SnRuS (P21/c), (010) surface, ending in SnS over Ru by r2SCAN => out-of-plane displacement of outer tin atoms (positive away from the slab centre) -0.35 angstrom, out-of-plane displacement of outer sulfur atoms (positive away from the slab centre) 0.08 angstrom
orthorhombic Ba2InGaO5 (barium indium gallium oxide) (Imma), N_O center, 4c site (0.25, 0.25, 0.25), most favorable growth conditions for this defect by r2SCAN with HSE06 band edges => formation energy at the VBM for charge state 0 2.59 eV, formation energy at the VBM for charge state -1 3.94 eV
(210) rock salt CaTe surface (Fm-3m), outermost layer a half layer of CaTe, subsurface CaTe, from the bulk band edges by r2SCAN+rVV10 => electron affinity χ 2.95 eV; vs measured: CaTe (Fm-3m): electron affinity 3.53 eV (temperature dependence of conductivity and thermionic emission)
scheelite-type KIO4, Ca_K center by r2SCAN with HSE06 band edges (remark: further charges may be stable) => unpaired-spin count for q = +1 0.00, unpaired-spin count for q = 0 1
delafossite CuGaO2 (R-3m), C on O's site, in the growth that favours it most by r2SCAN with HSE06 band edges => energy of defect formation with the Fermi level at the gap centre 6.58 eV
tetragonal ordered Cd0.75Zn0.25Te (I-42m), F_Te center by HSE06 => ε(+/−) − Ev 1.28 eV, Ec − ε(+/−) 0.43 eV
monoclinic Ga2Te3 (gallium telluride) (Cc), V_Ga center, 4a position with (x, y, z) = (0, 0.09, 0) by r2SCAN+rVV10 with HSE06 band edges => ZPL energy for hole capture by the -3 charge state 0.71 eV, relaxation energy for hole capture in charge state -3 0.14 eV, mean phonon energy ħω for hole capture at q = -3 17 meV, lower bound on the electron–phonon coupling strength (Huang–Rhys S) for hole capture at defect charge -3 8.0, classical barrier height Eb for nonradiative h⁺ capture at q = -3 0.61 eV, free-to-bound emission peak (radiative hole capture, initial q = -3) 0.58 eV
AgInSbS4 (Imma), (101) surface, ending in half a plane of Sb over Ag by r2SCAN => azimuthally averaged tensile surface stress 0.4 N/m
(110) L12 MnPt3 surface, outermost layer MnPt, subsurface 2 Pt by r2SCAN => workfunction 4.61 eV
(100) spinel CoRh2S4 surface, outermost layer Co, subsurface 2 S, from the bulk band edges by r2SCAN => valence band maximum below the vacuum level 5.56 eV
monoclinic As1 In1 Li4 O6 (C2), Mg_Li center, 2b site (0, 0.82, 0.5), under growth conditions most favorable to the defect by r2SCAN with HSE06 band edges => formation energy at the VBM for charge state +1 -2.66 eV, formation energy at the VBM for charge state -1 5.39 eV
monoclinic ordered PbZr0.75Ti0.25O3 (Cm) by r2SCAN => average volume per atom 14.2 Å^3/atom
monoclinic Bi1 Sb1 Te3 (P2/m), Ta_Bi center by r2SCAN+rVV10 with HSE06 band edges (remark: further charges may be stable) => ε(2+/+) − Ev 0.37 eV, Ec − ε(2+/+) 0.27 eV, ε(+/0) − Ev 0.51 eV, Ec − ε(+/0) 0.12 eV
cubic Ti3ZnN (titanium zinc nitride) (Pm-3m), dilute Al solute by r2SCAN (remark: it replaces Zn; with a chemical potential of -0.54 eV for the replaced atom) => solution energy relative to the elemental solute -0.89 eV
(110) orthorhombic P2 Si2 Ti5 surface (Cmce), outermost layer a half layer of TiP, subsurface TiP by r2SCAN => workfunction 4.30 eV
triclinic La4Cu6MnS10 (lanthanum copper manganese sulfide) (P-1), (001) surface, outermost layer a half layer of S, subsurface Cu by r2SCAN => out-of-plane displacement of outer sulfur atoms (positive away from the slab centre) -0.10 angstrom
orthorhombic Lu2Cu2O5 (lutetium copper oxide) (Pna21), V_O^0 center, Wyckoff 4a, (x, y, z) = (0.12, 0.33, 0.16), O-rich chemical potentials by r2SCAN => unrelaxed defect formation energy 3.83 eV, ΔM_tot 2 μB
BaMgInAl2 (Imm2), (001) surface, ending in In over MgAl and, on the other side, ending in Ba over Al by r2SCAN => mean E_surf 0.94 J m⁻², isotropic part of the mean tensile surface stress 0.5 N/m
(011) triclinic F12 Mn1 Sb2 surface (P-1), outermost layer F, subsurface F and F, from the bulk band edges by HSE06 => electron affinity χ 5.60 eV
monoclinic InGaZnO4 (indium gallium zinc oxide) (P2/m), Sn_In-W_In associate, ordered alloy by HSE06 (remark: Sn_In–W_In(+4) may not be converged) => total spin moment for q = +4 0 μB
cubic InP (F-43m), Cd_In-Cd_In associate by HSE06 (remark: the host may rearrange around Cd_In–Cd_In(+1)) => E_bind for Fermi energy at the valence band edge (energy released on pairing) 0.12 eV
rock salt MgO, Li_Mg-Ti_Mg associate by HSE06 => E_bind for Fermi energy at the valence band edge (energy released on pairing) 0.59 eV, E_bind for Fermi energy at mid-gap (energy released on pairing) 0.80 eV, E_bind for Fermi energy at the conduction band edge (energy released on pairing) 0.08 eV, E_bind for neutral defects (energy released on pairing) 5.11 eV
orthorhombic Ga2 Ge1 O5 (Cmcm), Cl_O center, Wyckoff position 8f (0, 0.05, 0.62) by r2SCAN with HSE06 band edges (remark: further charges may be stable) => unpaired-spin count for q = +1 0.00, unpaired-spin count for q = 0 1
(10-10) trigonal ordered Mg0.2Zn0.8O surface (P3m1), outermost layer Zn5O5, subsurface Mg2Zn3O5, from the bulk band edges by r2SCAN => valence band maximum below the vacuum level 6.17 eV